Simulation summary

Within DFT (r2SCAN), GaAuZr₂ (#123) is found to have a formation energy of -0.59 eV per atom. Within AM05, zinc-blende GaN (F-43m) is found to have a calculated band gap Eg of 1.81 eV. In the lab, it shows a band gap of 3.23 eV (zincblende, direct, modulated photoreflectance). ZrTa2CN2 (I4mm) was studied in PET-MAD-S 1.6 (machine-learned potential) (remark: without LO-TO splitting), where its highest-frequency Γ mode without LO–TO splitting equals 662 cm⁻¹. Within DFT (r2SCAN), Ca₅SrP₃At₃ (#8) (under an applied pressure of 6 GPa) is found to have a cell length a of 7.294 Å, a b-axis lattice constant of 12.63 Å, a c of 7.648 Å, a ρ of 5.025 g/cm³, an average nearest-neighbor distance of 2.896 Å and a distance from phosphorus to the closest atom in its first coordination shell of 2.754 Å. InAgMg (#216) was studied in optPBE-vdW, where its average volume per atom equals 23.8 Å3/atom. Al₅Mo₃ (#65) was studied in DFT (LDA), where its near-Fermi-level density of states (DOS, window half-width ≈ 0.2 eV) equals 0.675 states/eV per atom. Within DFT (r2SCAN), IrO₂ (#136) (ε_[110] = +2%, uniaxial) is found to have a room-temperature resistivity of 9.4 μΩ cm. When unstrained IrO2 (P42/mnm) is measured, the resistivity is 30 μΩ cm (295 K). Within DFT-PBEsol, Mo₂TiTa (#65) is found to have a lowest zone-center optical phonon frequency (negative if imaginary) of 78.01 cm⁻¹, an EPC constant λ of 0.737 and an electron mean free path at room temperature of 4.272 nm. AlTa₂ (#69) was studied in LDA (VWN), where its near-Fermi-level density of states (DOS, window half-width ≈ 0.2 eV) equals 0.702 states/eV per atom and its average Fermi velocity equals 4.373 10⁵ m/s. Within DFT (LDA), Al₂W₂S₅O₃ (#1) is found to have a calculated band gap Eg of 0.00 eV. Within hybrid DFT (HSE06), In5As3S2O (Pmm2) is found to have a calculated band gap Eg of 1.00 eV. AlNb₄C₂As (#187) was studied in DFT (LDA) (remark: doubtful: it includes the strain energy of another functional's geometry), where its formation energy equals -0.64 eV per atom. Within rVV10, MoV₂S₅Te (#156) is found to have a calculated band gap Eg of 0.00 eV. Al₂GaAs₂Sb (#119) (ε_[100] = +2.25%, uniaxial) was studied in DFT (r2SCAN), where its calculated band gap Eg equals 1.12 eV. Within MACE-MPA-0 (machine-learned potential), GaAl₂CuLa (#42) is found to have an average volume per atom of 19.6 Å3/atom. Within DFT-PBEsol, SrBaSe₂O₆ (#148) (ε_[11̄00] = +1%, uniaxial) is found to have a calculated band gap Eg of 4.18 eV.